Simulation summary

Task: estimate the r2SCAN result for the (001) surface of NiNbO4 (space group P2/c) (9.9 Å film).
Answer: average distance from each atom to its closest neighbor 1.859 Å, extent of the slab's atomic coordinates along the surface normal 9.523 Å and minimum atomic pair distance r_min 1.823 Å

Task: estimate the PBEsol+D3(BJ) result for Al4AsP3 (space group P-43m) (remark: doubtful).
Answer: static dielectric constant κ 10.6

Task: estimate the PET-MAD-S 1.6 (machine-learned potential) result for As_Te in 1T-platinum ditelluride (1 in 18) (remark: doubtful: it includes the strain energy of another functional's geometry).
Answer: energy of substitution 0.36 eV

Task: estimate the PBEsol result for the (001) surface of AgAsO2 (space group C2) (18.9 Å film).
Answer: surface energy per unit area 0.32 J/m²

Q: What does PET-OMat-S (machine-learned potential) give for Al substituting for Ti in TiO2 (space group P6222) (1 in 9)?
A: The energy of substitution is 2.40 eV.

Task: estimate the PBE+D3 result for wurtzite aluminium nitride (space group P6₃mc) (remark: doubtful: it includes the strain energy of another functional's geometry).
Answer: formation energy -1.61 eV/atom
Measurements on it find a formation enthalpy of -318.4 kJ/mol, or -1.65 eV/atom (wurtzite, 300 K).

Task: estimate the PBEsol result for a 2H-carborundum(101̄0) slab (13.3 Å film, hydrogen-capped).
Answer: ionization energy 4.93 eV

Q: What does r2SCAN give for MoSiC2 (space group P3m1) (remark: doubtful)?
A: The density of states within about 0.2 eV of the Fermi energy is 0.258 states/eV per atom.

Q: What does PBEsol give for a thin (101̄0)-oriented layer of boron nitride (BN) (about 9 Å thick)?
A: The calculated min. direct gap is 4.618 eV.

Task: estimate the r2SCAN result for a sheet of 1T-PtSe2 (space group P-3m1) (3 layers).
Answer: calculated band gap E_g 0.23 eV
In experiments on PtSe2 (1T bilayer, P-3m1), the band gap is 0.62 eV (few layers, film, 2 layers, scanning tunneling spectroscopy).

Q: What does PBE give for β-zinc pyrovanadate (remark: doubtful: it relaxed to a cell whose proportions differ from the given one's by over 8%)?
A: The volume is 13.0 Å^3/atom.
Measurements on Zn2V2O7 (C2/m) find a volume of 12.71 Å³/atom (diffraction).

Q: What does PBEsol give for a wurtzite cadmium(II) telluride(101̄0) slab (7.9 Å film)?
A: The electron affinity (EA) is 3.92 eV.
As measured, CdTe (F-43m) has an electron affinity of 4.28 eV.

Task: estimate the PBEsol result for Nb₃Sb (space group Pm3̄n).
Answer: volume 18.0 Å^3/atom
In the lab, it shows a volume of 18.19 Å³/atom (diffraction).

Q: What does r2SCAN give for a thin (110)-oriented layer of aluminium arsenide (AlAs) (about 14 Å thick)?
A: The unit-cell parameter a is 4.019 Å, the lattice constant b is 5.683 Å, the average distance from each atom to its closest neighbor is 2.443 Å and the out-of-plane distance between the outermost atoms is 12.48 Å.

Task: estimate the PBEsol result for a neutral Sn-on-Mg antisite (site 1 of 7) in Mg14SnSb (space group Amm2) (32-atom cell).
Answer: average outward movement of the atoms coordinating the defect site 0.008 Å and displacement d_max of the most displaced host atom 0.041 Å

Q: What does PBE+D3(BJ) give for neutral Mg_Li in Mg₇Li (space group P6̄m2) (under +0.5% of biaxial strain in the (0001) plane, 48-atom cell, Li-rich) (remark: doubtful: it includes the strain energy of another functional's geometry)?
A: The formation energy E_f is 0.07 eV.